crystal & space group & system & theory & theoretical direct band gap [eV] & measured \\
\hline
orthorhombic CuBiSCl₂ & Cmcm, #63 & - & HSE06 & 1.665 & band gap = 1.44 eV (polycrystal, optical transmission) \\
orthorhombic sodium tantalate & Amm2, #38 & - & HSE06 & 4.573 & NaTaO3 (perovskite, Pnma): band gap = 4.0 eV (powder, solid-state synthesis at 850 °C) \\
Y2ScAlO6 & R-3 & - & HSE03 & 5.875 & - \\
orthorhombic titanium dioxide & Pnma, #62 & - & PBEsol0 & 5.472 & TiO2 (anatase, I41/amd): smallest direct gap = 3.5 eV \\
GeBi4Te7 & P-3m1 & - & HSE06@PBE & 0.643 & band gap = 0.22 eV (0 K) \\
trigonal ordered Mg₀.₂₅Cd₀.₂₅Zn₀.₅O & P3m1, #156 & under 4 GPa pressure & GW (G0W0 from PBE) & 1.514 & - \\
orthorhombic SnTi₂O₆ & C222, #21 & - & PBE0 & 5.808 & - \\
tetragonal ordered SrZr₀.₅Ti₀.₅O₃ & P4/mmm, #123 & - & optB86b-vdW & 2.068 & - \\
rhombohedral ordered Sc₀.₅Ga₀.₅N & R3̄m, #166 & ε_biax = -0.5% in the (0001) plane & RPBE & 2.741 & - \\
t-zirconia & - & under 3 GPa pressure & GW (G0W0 from PBE) & 5.692 & ZrO2 (tetragonal, P42/nmc): smallest direct gap = 5.87 eV (film, nanostructure, 5 nm layers in Al2O3 nanolaminate, Al2O3 absorption subtracted, optical transmission and reflection) \\
CdZnO2 & P3m1 & +2% biaxial strain in the (0001) plane & GW (G0W0 from PBE) & 0.598 & - \\
Pb3ZrTi2O9 & Cmm2 & +6.75% shear strain between [010] and [100] & PBE+U & 2.700 & - \\